Calculated properties

GGA-PBEsol gives hafnium niobium nitride (HfNb₂N₃) (No. 139) (remark: doubtful) a density of states within about 0.2 eV of the Fermi energy of 0.407 states/eV per atom.
SCAN predicts that LiI (P63/mmc) has a formation energy of -1.48 eV atom⁻¹. Experiment gives LiI (cubic, Fm-3m) a formation enthalpy of -270.3 kJ/mol (298 K).
PET-OMAD-S (machine-learned potential) predicts that the Sr-In compound SrIn₄ (No. 139) has a V/N of 28.5 Å^3/atom.
r²SCAN gives rock salt zirconium nitride (at 8 GPa) a V/N of 11.7 Å^3/atom. When ZrN (Fm-3m) at ambient pressure is measured, the volume is 11.99 Å³/atom (diffraction).
r2SCAN0 predicts that beryllium zinc sulfide (BeZnS₂) (No. 115) (+1% uniaxial strain along [100]) has a theoretical bandgap of 5.03 eV.
GGA-PBEsol gives the Zr-Ni compound Zr₂Ni (No. 140) (+1.2% uniaxial strain along [100]) a c-axis length of 5.135 Å, a ρ of 7.529 g/cc, a ⟨d_NN⟩ of 2.667 Å, a minimum distance from Ni to its nearest neighbors of 2.568 Å, a largest Ni–ligand distance in the first coordination shell of 2.743 Å and a mean transverse normal strain of -0.479 %. In the lab, unstrained Zr2Ni (I4/mcm) shows a density of 7.234 g/cm³ (single crystal, 293 K). In the lab, unstrained Zr2Ni (CuAl2 type, I4/mcm) shows a = 6.49, c = 5.27 Å.
GGA-PBEsol predicts that C1 N1 Nb3 (No. 160) has a density of states within about 0.2 eV of the Fermi energy of 0.533 states/eV per atom, a VRH shear modulus G of 117.5 GPa, a VRH Young's modulus of 307.7 GPa, a C11 of 463.7 GPa, a C12 of 148.8 GPa and a C13 of 197.3 GPa.
PET-OMat-S (machine-learned potential) predicts that zirconium ruthenium carbide (Zr₂RuC) (No. 194) has a VRH shear modulus G of 59.20 GPa, a VRH Young's modulus of 158.1 GPa, a C11 of 248.5 GPa, a C12 of 106.4 GPa, a C13 of 103.1 GPa and a C33 of 329.2 GPa.
GGA-PBEsol predicts that beta-silicon carbide (+3% uniaxial strain along [111]) has a longitudinal wave velocity of the polycrystalline aggregate of 11.87 km/s, a S-wave velocity of the polycrystalline material of 7.604 km/s and a θ_D from the mean sound velocity of 1133 K. As measured, unstrained SiC (3C, F-43m) has a Debye temperature of 1200 K. As measured, unstrained SiC (cubic, F-43m) has a longitudinal speed of sound of 11.2 km/s. As measured, unstrained SiC (phase not stated) has a transverse speed of sound of 7.43 km/s (ultrasonic).
r²SCAN gives calcium tin nitride (Ca₃SnN) (No. 221) an electron mean free path λ (300 K) of 4.570 nm.
LAK gives rock salt strontium sulfide (+0.5% uniaxial strain along [001]) a theoretical bandgap of 3.15 eV. As measured, unstrained SrS (Fm-3m) has a band gap of 4.1 eV.
r²SCAN gives vacancy-ordered double perovskite rubidium hexachlorostannate a V/N of 29.1 Å^3/atom. When Rb2SnCl6 (Fm-3m) is measured, the volume is 28.94 Å³/atom (diffraction).
DFT-LDA predicts that AlB2-type tantalum diboride has a density of states within about 0.2 eV of the Fermi energy of 0.331 states/eV per atom and a mean magnitude of the group velocity on the Fermi surface of 8.893 10⁵ m/s.
r²SCAN gives C1 N2 Nb1 Ta2 (No. 187) a B_0 of 328 GPa.
GGA-PBEsol gives the Ti-Ta-W compound TiTaW₂ (No. 123) a C13 of 193.0 GPa, a C33 of 323.3 GPa, a C44 of 64.26 GPa, a VRH Poisson's ratio of 0.372, a longitudinal wave velocity of the polycrystalline aggregate of 4.575 km/s and a S-wave velocity of the polycrystalline material of 2.062 km/s.
r²SCAN predicts that NbRuN (P4/nmm) has a formation energy of -0.69 eV atom⁻¹.